Calculated properties

At the r2SCAN level, MnCrNiO4 [Cmcm] shows a net magnetic moment μ of 1.28 μB per atom.
At the PBE level, YScAlN3 [P3m1, No. 156] shows a formation energy from the elements of -1.46 eV atom⁻¹.
According to MACE-MPA-0 (machine-learned potential), ordered Hf0.5Ti0.5SnO4 [P3m1, No. 156] (uniaxial strain ε = +1% along [0001]) has a volume per atom of 28.9 Å3/atom.
According to HSE06@PBE, rhombohedral potassium niobate [R3m, No. 160] has a calculated energy gap of 4.00 eV.
At the PBEsol level, Pb3Zr2HfO9 [Pm] shows a formation energy from the elements of -2.60 eV atom⁻¹.
At the PBEsol level, Pt3Pd3Sb2 [I-4m2, No. 119] (remark: doubtful) shows a N(E) within ~0.2 eV of E_F of 0.177 states/eV per atom.
At the PBE level, Ti4Fe2O [C2/m] (remark: doubtful) shows a N(E) within ~0.2 eV of E_F of 0.928 states/eV per atom.
At the PBEsol level, Pb2ZrTiO6 [P4/mmm] shows an a-axis lattice constant of 4.055 Å, a c-axis lattice parameter of 8.024 Å, a density of 8.176 g/cm^3, a mean nearest-neighbour (NN) spacing of 2.140 Å, a shortest O–X distance (X in the first shell) of 1.905 Å and a first-shell O bond distance (max.) of 2.107 Å.
At the non-SCC DFTB (tight binding) level, alpha-quartz silica ((11-20) biaxial strain, ε = +1%) shows a volume per atom of 12.5 Å3/atom. In the lab, unstrained SiO2 (P3121) shows a volume of 12.56 Å³/atom (diffraction).
At the PBEsol level, WSnO4 [Cmmm, No. 65] shows a N(E) within ~0.2 eV of E_F of 0.434 states/eV per atom.
At the PET-OMat-S+D3(BJ) (machine-learned potential) level, ordered InSb0.4As0.6 [C2, No. 5] shows a wavenumber of the lowest-lying optical phonon at the Brillouin zone centre (negative if imaginary) of 49.13 1/cm.
At the r2SCAN level, ZrTa2W2C5 [Imm2] shows a density of 13.12 g/cm^3, a mean nearest-neighbour (NN) spacing of 2.209 Å, an a-axis lattice constant of 3.154 Å, a b of 4.475 Å, a c-axis lattice parameter of 15.79 Å and a mean Zr-site bond distance (CN = 6) of 2.277 Å.
According to MACE-MPA-0 (machine-learned potential), Ag2ZnSnO4 [P-3m1, No. 164] has a bulk elastic modulus of 96 GPa.
At the r2SCAN level, LaYLu2O6 [Pm, No. 6] (uniaxial strain ε = -2% along [100]) shows a mean transverse strain ε_trans of 0.530 %.
According to PET-OMAD-S (machine-learned potential), LiPtCd2 [Fm-3m, No. 225] has a bulk elastic modulus of 94 GPa.
At the MACE-MPA-0 (machine-learned potential) level, ordered Ba0.5Sr0.5HfO3 [I-42m, No. 121] shows a wavenumber of the lowest-lying optical phonon at the Brillouin zone centre (negative if imaginary) of -39.75 1/cm.